Simulation summary

crystal, symmetry, case, method, remark, result, measured
YNiAl4Ge2, R-3m, "(10-14) surface, ending in Al over Al and Ge", r2SCAN, -, surface energy per unit area 1.05 J/m², -
ZnIn₂SnP₄, I4̄2m, In vacancy, r²SCAN with HSE06 band edges, -, zero-phonon line for hole capture in charge state -3 1.10 eV; reorganisation energy λ for hole capture by a centre of charge -3 0.13 eV; average phonon energy for hole capture in charge state -3 20 meV; lower bound on the electron–phonon coupling strength (Huang–Rhys S) for hole capture at defect charge -3 6.6; classical NMP hole-capture barrier (initial charge state -3) 1.76 eV; peak emission energy Eem for hole capture at charge -3 (if radiative) 0.97 eV, -
SrTe₂F₁₀, C2/c, "Sb on the Te site, at the defect's most favorable μ limit", r²SCAN+rVV10 with HSE06 band edges, -, formation energy at the VBM for charge state +1 -2.31 eV; formation energy at the VBM for charge state 0 1.19 eV; formation energy at the VBM for charge state -1 3.51 eV, -
Cd₄ZnS₅, R3m, "neutral S vacancy, lattice site 3a (0 0 0.84), μ_S at the S-rich limit", r2SCAN, -, defect formation enthalpy ΔHf 2.78 eV, -
Li8Bi2PdO10, C2/m, "(001) surface, ending in Li over O, from the bulk band edges", HSE06, -, ionization energy 6.42 eV, -
BaTi₂O₅, C2, -, r2SCAN, -, computed bandgap 2.57 eV, "band gap 3.4 eV (single crystal, optical absorption edge)"
Ag₂BeSiSe₄, I4̄, Se on the Si site, HSE06, further charges may be stable, charge-state transition level (+1/0) referenced to the VBM 0.53 eV; donor ionization energy (+1/0) 1.92 eV; charge-state transition level (0/−2) referenced to the VBM 1.61 eV; charge-state transition level (0/−2) under the CBM 0.83 eV, -
(010) monoclinic In₂Ge₂O₇ surface, -, "In-terminated, with 2 O beneath", r2SCAN, -, displacement of surface indium atoms away from the middle of the slab -0.28 Å, -
Sr4Pd5P5, Cmcm, "(010) surface, ending in Pd over P", r2SCAN, -, mean of the two principal surface stresses (tension positive) 0.3 N/m, -
BN, F4̄3m, C–S defect pair (C_B–S_N), PBE0, C_B–S_N can rearrange into a lower defect, "binding energy Eb (C_B[+1] + S_N[+1] → (C_B-S_N)[+2], energy released on pairing) -0.57 eV; binding energy Eb (C_B[0] + S_N[+1] → (C_B-S_N)[+1], energy released on pairing) 0.71 eV", -
Cu₂In₂SeS₃, C2, Cu on the In site, r²SCAN with HSE06 band edges, -, unpaired-electron count n_unp at a net charge of +1 1; unpaired-electron count n_unp at a net charge of 0 0.00; unpaired-electron count n_unp at a net charge of -1 1; unpaired-electron count n_unp at a net charge of -2 0.00, -
Ge₀.₈₆₇Zn₀.₁₃₃Te, R3m, random solid solution, HSE06, -, computed bandgap 0.95 eV, -
Fe0.75Mn0.25B4, Pnnm, random alloy, r2SCAN, -, average volume per atom 7.1 Å³/atom, -
SrIn₂O₄, Pnma, "In on the Sr site, at the defect's most favorable μ limit", r²SCAN with HSE06 band edges, further charges may be stable, formation energy at the VBM for charge state +1 -1.65 eV; formation energy at the VBM for charge state -1 4.67 eV, -
HfCoSi, Pnma, "(001) surface, ending in Hf over Si", r2SCAN, -, displacement of surface hafnium atoms away from the middle of the slab -0.23 Å, -
Na₂BeB₂O₅, C2/c, "N on the O site, 4e site (0, 0.43, 0.25)", r²SCAN with HSE06 band edges, -, "ZPL energy for electron capture by the 0 charge state 3.44 eV; Franck-Condon shift dFC for capture of an electron by a center of charge 0 1.66 eV; ⟨ħω⟩ (e⁻ capture, initial q = 0) 106 meV; lower bound on the electron–phonon coupling strength (Huang–Rhys S) for electron capture at defect charge 0 15.7; classical energy barrier to non-radiative electron capture by the defect in charge state 0 0.48 eV; emission peak energy for radiative electron capture in charge state 0 1.78 eV", -
paratellurite (TeO₂), -, Nb on the Te site, DD-RSH-CAM, -, emission FWHM at 300 K for hole capture in charge state 0 0.81 eV, -
(0001) CaAl₂Ge₂O₈ surface, P3̄, "terminated by a half-occupied layer of Ca, with 3 O beneath, from the bulk band edges", HSE06, -, ionization energy 6.57 eV, -
BiOCl, P4/nmm, -, HSE06, -, computed electronic band gap of a single layer 3.78 eV, -
YPS₄, I4₁/acd, "Cr on the Y site, site 8a: 0 0.25 0.38", r²SCAN with HSE06 band edges, further charges may be stable, charge-state transition level (+2/+1) referenced to the VBM 0.15 eV; charge-state transition level (+2/+1) under the CBM 3.06 eV; charge-state transition level (+1/0) referenced to the VBM 0.22 eV; donor ionization energy (+1/0) 2.99 eV; acceptor ionization energy (0/−1) 1.72 eV; charge-state transition level (0/−1) under the CBM 1.48 eV, -
Ga7Se10, R32, "I on Se's site, site 9d at 0.59 0 0", r²SCAN+rVV10 with HSE06 band edges, further charges may be stable, zero-phonon line for hole capture in charge state -1 1.86 eV; reorganisation energy λ for hole capture by a centre of charge -1 0.72 eV; average phonon energy for hole capture in charge state -1 15 meV; lower bound on the electron–phonon coupling strength (Huang–Rhys S) for hole capture at defect charge -1 47.6; classical NMP hole-capture barrier (initial charge state -1) 0.45 eV; peak emission energy Eem for hole capture at charge -1 (if radiative) 1.14 eV, -
Ni₃(O₂)₄, R3̄, -, r2SCAN, -, enthalpy of formation -0.56 eV per atom, -
(001) Cu₂MoO₄ surface, Fddd, "Cu-terminated, with 2 O beneath, from the bulk band edges", r2SCAN, -, ionization energy 5.39 eV, -
Cu₂SiTe₃, Cc, "Si on the Cu site, 4a position (0.01, 0.25, 0.5), optimal growth conditions for forming this defect", r²SCAN+rVV10 with HSE06 band edges, -, formation energy at the VBM for charge state +3 2.10 eV; formation energy at the VBM for charge state +2 2.09 eV; formation energy at the VBM for charge state +1 1.71 eV; formation energy at the VBM for charge state 0 2.33 eV; formation energy at the VBM for charge state -1 3.02 eV, -